{"formula": "orthorhombic PrInSe2", "sg": "Amm2", "xc": "DFT-PBEsol", "mean atomic volume [A^3/atom]": 24.5}
{"formula": "rhombohedral Hg2Cd2S3Te", "sg": "R3m", "xc": "DFT-PBEsol", "remark": "without LO-TO splitting", "highest-frequency Γ mode without LO–TO splitting [1/cm]": 283}
{"formula": "tetragonal SrLaS2F", "sg": "P4/nmm", "xc": "HISS+SOC", "electron effective mass m* [m₀]": 0.44}
{"formula": "hexagonal ZrTiNSe", "sg": "P-6m2", "xc": "DFT-r2SCAN", "theoretical density [g cm⁻³]": 6.611, "avg. NN distance rNN [angstrom]": 2.332, "lattice parameter a [angstrom]": 3.372, "unit-cell parameter c [angstrom]": 11.84, "N-site bond length averaged over the 6 nearest neighbours [angstrom]": 2.222}
{"formula": "In3Al2GaP5Bi", "sg": "Cm", "xc": "PET-OMAD-S+D3(BJ) (machine-learned potential)", "ΔHf [eV atom⁻¹]": -0.17}
{"formula": "orthorhombic MgHg2Se2Te", "sg": "Imm2", "xc": "PET-OMat-S (machine-learned potential)", "mean atomic volume [A^3/atom]": 31.6}
{"formula": "rhombohedral LiScAlBiO6", "sg": "R3", "xc": "r2SCAN+D3(BJ)", "average high-frequency dielectric constant": 4.587, "static refractive index n(0) averaged over directions": 2.142}
{"formula": "tetragonal BeZnSn2As4", "sg": "I-4", "xc": "Hartree-Fock", "calculated E_gap [eV]": 6.47}
{"formula": "solid hydrogen peroxide (HO)", "sg": "P41212", "case": "at 4 GPa", "xc": "MACE-MPA-0+D3(BJ) (machine-learned potential)", "mean atomic volume [A^3/atom]": 7.4, "experimental value": "HO (P41212) at ambient pressure: volume 8.24 Å³/atom (diffraction)"}
{"formula": "tetragonal Cd8Al", "sg": "I4/mmm", "xc": "r2SCAN+rVV10", "mean atomic volume [A^3/atom]": 20.7}
{"formula": "orthorhombic Y2AlSi2", "sg": "Immm", "case": "(001) plane strained biaxially by +0.5%", "xc": "LDA (VWN)", "electronic DOS in a window of about ±0.2 eV centered on the Fermi energy [states/eV per atom]": 0.502}
{"formula": "rhombohedral Pb3PtS7Te", "sg": "R3m", "case": "with the lattice vectors of Sn3PtS7Te", "xc": "DFT-HSE06", "calculated E_gap [eV]": 0.48}
{"formula": "PtPd2Al", "sg": "P4/mmm", "xc": "PET-MAD-S 1.6 (machine-learned potential)", "C44 [GPa]": 96.69, "ν (Hill average)": 0.319, "polycrystalline longitudinal sound velocity [km s⁻¹]": 4.758, "speed of sound (shear waves, polycrystal) [km s⁻¹]": 2.453, "Debye characteristic temperature from elastic data [K]": 334.4}
{"formula": "cubic K2ZrTeO6", "sg": "Fm-3m", "xc": "DFT-r2SCAN", "static dielectric constant": 17.4}
{"formula": "monoclinic Si3Ge3N8", "sg": "Cc", "xc": "GAM", "remark": "doubtful: it includes the strain energy of another functional's geometry", "mixing enthalpy with respect to P31c Si3N4 and P31c Ge3N4 [meV/atom]": 4.911}
{"formula": "hexagonal Y3Ir2CuAl3", "sg": "P-62m", "xc": "DFT-PBEsol", "lowest zone-centre optic mode frequency (negative when imaginary) [1/cm]": 80.20, "ρab (phonon-limited, 300 K) [μΩ·cm]": 55.79, "phonon-limited resistivity along the c axis at 300 K [μΩ·cm]": 22.06, "λe-ph": 0.432, "electron mean free path at 300 K [nm]": 5.490}
{"formula": "orthorhombic WCu2Ni", "sg": "Pmmm", "xc": "DFT-r2SCAN", "theoretical density [g cm⁻³]": 12.43, "avg. NN distance rNN [angstrom]": 2.504, "lattice parameter a [angstrom]": 2.562, "b-axis length [angstrom]": 3.687, "unit-cell parameter c [angstrom]": 5.230, "Cu-site bond length averaged over the 12 nearest neighbours [angstrom]": 2.595}
{"formula": "monoclinic Sr2AgAuO4", "sg": "C2/m", "xc": "MACE-MPA-0 (machine-learned potential)", "ΔHf [eV atom⁻¹]": -1.66}
{"formula": "tetradymite-type Sb2SeTe2", "sg": "R-3m", "case": "at 1 GPa", "xc": "PBEsol+D3(BJ)-ATM", "lowest zone-centre optic mode frequency (negative when imaginary) [1/cm]": 55.39}
{"formula": "orthorhombic lanthanum diselenide", "sg": "Immm", "xc": "DFT-HSE06", "mean atomic volume [A^3/atom]": 29.6}
{"formula": "monoclinic VZrS3Se", "sg": "Cm", "xc": "rVV10", "remark": "without LO-TO splitting", "highest-frequency Γ mode without LO–TO splitting [1/cm]": 328}
{"formula": "rhombohedral KGeP", "sg": "R3m", "xc": "PET-OMAD-S (machine-learned potential)", "GH [GPa]": 24.07, "Hill-averaged Young's modulus [GPa]": 59.20, "C11 [GPa]": 76.43, "C12 [GPa]": 20.92, "C13 [GPa]": 16.09, "C33 [GPa]": 70.05}
{"formula": "tetragonal YZrAs", "sg": "I4/mmm", "xc": "WC", "electronic DOS in a window of about ±0.4 eV centered on the Fermi energy [states/eV per atom]": 0.835}
{"formula": "monoclinic lutetium(III) sulfide", "sg": "C2/c", "xc": "DFT-r2SCAN", "mean atomic volume [A^3/atom]": 23.9}